First-principles data

Within LDA, vacancy-ordered double perovskite Rb2TiCl6 (Fm-3m) is found to have a calculated smallest direct gap of 2.043 eV.
Within HSE06, LaPbSbO6 (P312) (at 5 GPa) is found to have a calculated smallest direct gap of 3.985 eV.
Within r2SCAN, SrBi2ZrO6 (R3) (at 4 GPa) is found to have a calculated smallest direct gap of 3.553 eV.
Within HSE06, LaAlSe2 (Pmn21) is found to have a calculated smallest direct gap of 1.959 eV.
Within evGW0@r²SCAN, AlBP2 (Pmn21) (+2.4% [001] uniaxial strain) is found to have a calculated smallest direct gap of 1.632 eV.
MgAl2Se4 (P-42m) was studied in HSE06, where its calculated smallest direct gap equals 3.193 eV.
Within GLLB-SC, InAlPSb (Pmm2) (at 2 GPa) is found to have a calculated smallest direct gap of 0.852 eV.
CsRbK2OI2 (I4mm) was studied in HSE06, where its calculated smallest direct gap equals 2.491 eV.
ZnAl2SnO6 (P-3m1) (biaxially strained by +2.4% in the (0001) plane, cell otherwise fixed) was studied in PBE0, where its calculated smallest direct gap equals 1.124 eV.
Within HSE06, ScInW2N6 (Pm) ((100)-plane biaxial strain: -1%) is found to have a calculated smallest direct gap of 2.602 eV, an energy relative to the unstrained cell of 2.046 meV/atom and a mean in-plane stress, positive in tension of -2.331 GPa.
Within TASK, Au2CdSiSe2Te2 (C2) is found to have a calculated smallest direct gap of 1.452 eV.
Within DD-r²SCANH+SOC, InGaZnO4 (R3m) (+1.5% [1-100] uniaxial strain) is found to have a calculated smallest direct gap of 3.970 eV. In experiments on unstrained InGaZnO4 (R-3m), the band gap is 3.27 eV (powder, optical gap).